DFT results

Crystal; Symmetry; System; Theory; Result; observed
CuLaOSe; P4/nmm; (001) plane strained biaxially by +2%; GGA-PBE; "length of lattice vector a 4.156 Å; unit-cell parameter c 8.654 Å; density 6.608 g/cc; mean nearest-neighbor separation 2.468 Å; shortest Se–neighbor distance in the first coordination shell 2.536 Å; maximum first-shell Se–neighbour separation r_max 2.536 Å"; unstrained CuLaOSe (P4/nmm): a = 4.066, c = 8.812 Å
Mg2CdZnTe4; R3m; -; GGA-PBE; E_f -0.66 eV atom⁻¹; -
ordered Sn₀.₅Ge₀.₂₅Si₀.₂₅O₂; C2; (001) plane strained biaxially by -1.5%; GGA-PBEsol; electron effective mass 0.45 m₀; -
Hf₂CSi; Pmc2₁; -; GGA-PBEsol; DOS near E_F (about ±0.2 eV) 0.223 states/eV per atom; -
SnPbSbCl; Amm2; -; GGA-PBEsol; E_f -0.26 eV atom⁻¹; -
ordered ZnGa₀.₅In₁.₅O₄; R3̄m; -; WC; cell volume per atom 12.3 Å³/atom; -
AlBSb₂; C2/m; -; rev-vdW-DF2; "density 4.919 g/cc; mean nearest-neighbor separation 2.219 Å; length of lattice vector a 13.63 Å; unit-cell parameter b 3.964 Å; unit-cell parameter c 7.126 Å; conventional unit-cell parameter β 99.48 deg"; -
Zn2SSe; P-4m2; -1% biaxial strain in the (001) plane; CHGNet 0.3.0 (machine-learned potential); "strain energy 0.851 meV atom⁻¹; average of the two in-plane principal stresses (tension taken as positive) -0.560 GPa"; -
ordered Hf₀.₅Zr₀.₅Se₂; P2₁/m; -3% strain applied along the [100] axis; r²SCAN; "length of lattice vector a 7.127 Å; unit-cell parameter b 3.991 Å; unit-cell parameter c 10.09 Å; density 7.019 g/cc; mean nearest-neighbor separation 2.671 Å; shortest Se–neighbor distance in the first coordination shell 2.626 Å"; -
trigonal GeSb₄Te₇; -; -; rev-vdW-DF2; "length of lattice vector a 4.310 Å; unit-cell parameter c 23.60 Å; density 6.357 g/cc; mean nearest-neighbor separation 3.033 Å; shortest Sb–neighbor distance in the first coordination shell 3.025 Å; maximum first-shell Sb–neighbour separation r_max 3.195 Å"; a = 4.24, c = 23.8 Å (hexagonal layered 12-layer stack, powder X-ray diffraction), density = 6.503 g/cm³ (trigonal, calculated from lattice parameters)
BaPbZr2O6; P4/mmm; -; GGA-PBE; cell volume per atom 14.9 Å³/atom; -
ZrCd₂SiO₆; Fm3̄m; in the Cd₂TiSiO₆ lattice; r²SCAN; theoretical bandgap 0.96 eV; -
TlKI₂; P3̄m1; -; RPBE; θ_D from elastic constants 96.60 K; -
Zn₂Mg₆BN; P4/mmm; -; r²SCAN; E_f -0.03 eV atom⁻¹; -
ZnCs₂S₂; Ibam; -; LDA; cell volume per atom 29.4 Å³/atom; -
ζ′-SnAu₅; -; -; GGA-PBEsol; E_f -0.06 eV atom⁻¹; formation enthalpy = -34.8 kJ/mol (ζ′, hcp)